1. rhombohedral BiFeO3 (R3c): r2SCAN+U+rVV10 B0 124 GPa; vs experiment: bulk modulus 100 GPa (powder, synchrotron XRD in a diamond anvil cell at room temperature)